Simulation summary

r2SCAN gives hexagonal Hf₂RhAl₃ (space group P6₃/mmc, No. 194) a states at the Fermi level per eV per atom of its element (Hf 5d) of 1.15, a states at the Fermi level per eV per atom of its element (Rh 4d) of 0.61 and a states at the Fermi level per eV per atom of its element (Al 3p) of 0.19.

r2SCAN with spin–orbit coupling predicts that triclinic CaGa₂(SeO₃)₄ (space group P-1, No. 2) has a valence spin splitting of 0.00 meV, a valence spin splitting coefficient α of 0.00 eV Å, a conduction spin splitting of 0.00 meV and a conduction spin splitting coefficient α of 0.00 eV Å.

HSE06 gives hexagonal CaNi₃Si₂ (space group P6/mmm, No. 191) a calculated band gap of 0.0 eV.

r2SCAN gives cubic Ba₄Zn (space group Pm-3m, No. 221) a colour CIELAB (L*) of 80, a colour CIELAB (a*) of -8, a colour CIELAB (b*) of 6 and a colour CIELAB (C*) of 10.

r2SCAN predicts that BaIr2O6 (space group R3) has a mean Bader charge (Ba) of 1.67 e, a mean Bader charge (Ir) of 2.05 e and a mean Bader charge (O) of -0.96 e.

r2SCAN gives hexagonal CeNiAs (space group P-6m2, No. 187) an electrons per atom (filled shells, Ce 5d) of 2.3, a band centre from the Fermi level (filled shells, Ce 5d) of -2.84 eV, an electrons per atom (filled shells, Ce 4f) of 1.2, a band centre from the Fermi level (filled shells, Ce 4f) of -0.58 eV, an electrons per atom (filled shells, Ni 3d) of 8.9 and a band centre from the Fermi level (filled shells, Ni 3d) of -1.96 eV.

r2SCAN gives Y2CoRhGa (space group Imm2) a site moments (Y) of -0.07 μB, a site moments (Co) of 1.28 μB and a site moments (Rh) of 0.14 μB.

HSE06 gives orthorhombic PbVO₃Cl (space group Pnma, No. 62) a calculated least direct gap of 3.30 eV, a calculated band gap with spin-orbit coupling of 3.14 eV and a calculated least direct gap with spin-orbit coupling of 3.28 eV. In the lab, it shows a band gap of 2.25 eV (powder, diffuse reflectance).

r2SCAN predicts that NaZnPO4 (space group P21/c) has a r2SCAN gap without the coupling of 4.58 eV.

r2SCAN gives tetragonal SrCu₄BiP₂ (space group P4/mmm, No. 123) (remark: metallic, and in good metals electrons carry most of the heat) a bulk over shear modulus of 2.08, a longitudinal sound speed of 4.08 km/s, a transverse sound speed of 2.21 km/s, a mean sound speed of 2.47 km/s, a Debye temperature of 278 K and a minimum lattice thermal conductivity of 0.68 W/(m K).

r2SCAN gives tetragonal MgNiRh₂B (space group P4/mmm, No. 123) a formation energy of -0.4 eV per atom.

r2SCAN+rVV10 gives K3Mg2SnCl9 (space group P-3m1) an electron effective mass of 0.47 electron masses.

r2SCAN predicts that orthorhombic Ca₃PtAg₂ (space group Cmmm, No. 65) has a formation energy of -0.5 eV per atom.

r2SCAN predicts that tetragonal La₂Au₄Sn₃Ge (space group P-4m2, No. 115) has a mean Bader charge (La) of 1.62 e, a mean Bader charge (Au) of -1.04 e, a mean Bader charge (Sn) of 0.31 e and a mean Bader charge (Ge) of 0.01 e.

r2SCAN+rVV10 gives trigonal PdS₂O₆F₂ (space group P-3, No. 147) a gap slope with pressure of -8.3 meV/GPa, a calculated gap slope with log volume of 0.19 eV, a calculated least direct gap slope with log volume of -0.62 eV, a log moment slope with log volume of 0.00 and a hydrostatic bulk modulus of 23.3 GPa.

r2SCAN gives BaPt2 (space group P6/mmm) a states at the Fermi level of 0.11 per eV per atom.